Computed values

With DFT-PBEsol, we obtain for a neutral Fe vacancy (site 3 of 5) in Fe5Co3B8 (Pm) (32-atom cell) a density of states within about 0.4 eV of the Fermi level of 0.665 states/eV per atom, a spin polarisation near the Fermi level of -44.42 %, a net spin moment of the cell of 8.425 μB and a largest spin moment on one atom of 0.999 μB. Calculations on a nanosheet of TaTe2 (R3m, rhombohedral) (1-layer slab) with r2SCAN+D3(BJ) yield a computed band gap of 0.00 eV. Experiment gives bulk TaTe2 (C2/m) a band gap of 0 eV (metallic, no gap). Calculations on a neutral arsenic vacancy defect in InAsO4 (Cmcm, orthorhombic) (36-atom cell, μi = μi(pure element)) with hybrid DFT (HSE06) (remark: doubtful: the cell isn't fully relaxed) yield a formation energy of 8.71 eV. With r2SCAN+D3(BJ)-ATM, we obtain for the InY3Mg2(110) surface (P4/mmm, tetragonal) (8.0 Å slab) a surface energy of 1.15 J/m2. With HISS, we obtain for the (110) surface of Sr4CaO5 (I4/m) (16.9 Å film) a computed smallest direct gap of 3.894 eV. With DFT (r2SCAN), we obtain for Sn4AuSb2 (C2/m, monoclinic) a shortest distance between two atoms of 2.675 Å. Calculations on YSiGeTaO8 (I-4m2) with DFT (r2SCAN) yield a mean electron effective mass of 1.87 m_e. Calculations on the InLa2(010) surface (Pnma, orthorhombic) (8.3 Å slab) with DFT-PBEsol yield a density of states within about 0.2 eV of the Fermi level of 1.443 states/eV per atom. Calculations on a neutral gallium self-interstitial in Ga3Sc7N2 (Cmmm, orthorhombic) (cell size N_atoms = 24) with r2SCAN-L yield a density of states within about 0.4 eV of the Fermi level of 0.474 states/eV per atom. Calculations on the BiInSe2(11-20) surface (R3m, rhombohedral) (6.3 Å slab) with optB86b-vdW yield a computed band gap of 0.74 eV. Calculations on tantalum replacing hafnium (site 2 of 3) in Hf3S4Te2 (P3m1, trigonal) (1 out of 12) with rVV10 yield a substitution energy of 2.28 eV. Calculations on the Al2AgMn(110) surface (P4/mmm, tetragonal) (7.9 Å slab) with MS-B86bl yield a net magnetic moment of 0.78 μB/atom. With hybrid DFT (HSE06), we obtain for the (100) surface of YbCuAs2 (P4/nmm) (3.9 Å film) (remark: doubtful: it includes the strain energy of another functional's geometry) a surface energy of 0.67 J/m2. Calculations on the (10-10) surface of Mg3La3Pt2Pd (P-62m) (13.2 Å film) with DFT-PBEsol yield a density of states within about 0.2 eV of the Fermi level of 0.806 states/eV per atom. Calculations on a neutral ruthenium antisite on the gallium site in Ga2CoRu (Fm-3m, cubic) (32-atom cell, μi = μi(pure element)) with DFT (r2SCAN) (remark: doubtful) yield a formation energy of 1.06 eV. With r2SCAN+SOC, we obtain for the (11-20) surface of NbW4Mo (P3m1) (9.0 Å film) (remark: doubtful: it includes the strain energy of another functional's geometry) a surface energy of 3.27 J/m2.